Calculated properties

| compound | space group | functional | calculated band gap [eV] | lab value |
|---|---|---|---|---|
| TlHgF₃ | #62 | DD-r²SCANH with spin-orbit coupling | 5.06 | - |
| AgAl₃Te₅ | #1 | r2SCAN | 2.12 | - |
| MgPtF₆ | #148 | HSE06 | 4.73 | - |
| PbLuAgF6 | P-62c | PBE0 | 6.33 | - |
| Fe₂IrTcO₈ | #3 | HSE06 | 0.30 | - |
| t-Na₃PS₄ | - | HSE06 | 3.38 | band gap = 4.05 eV (powder, UV-vis diffuse reflectance) |
| Tl₂HgSiTe₄ | #121 | HSE06 | 0.88 | - |
| Li₂BeTeBr₂ | #160 | HSE06 | 4.00 | - |
| Co₂IBr₅ | #43 | HSE06 | 2.18 | - |
| RbPbCl₃ | #63 | r²SCAN+rVV10 | 3.62 | - |
| NaVSiO₅ | #9 | r2SCAN | 2.17 | - |
| RbSc(CN₂)₂ | #166 | HSE06 | 3.41 | - |
| LaNi₄Sb₁₂ | #204 | r2SCAN | 0.00 | - |
| PdPtI₄ | #2 | HSE06 | 1.23 | - |
| LaNiPt₄ | #191 | r2SCAN | 0.00 | - |
| 2H β-GaSe | - | DD-r²SCANH with spin-orbit coupling | 2.01 | band gap = 2.0 eV |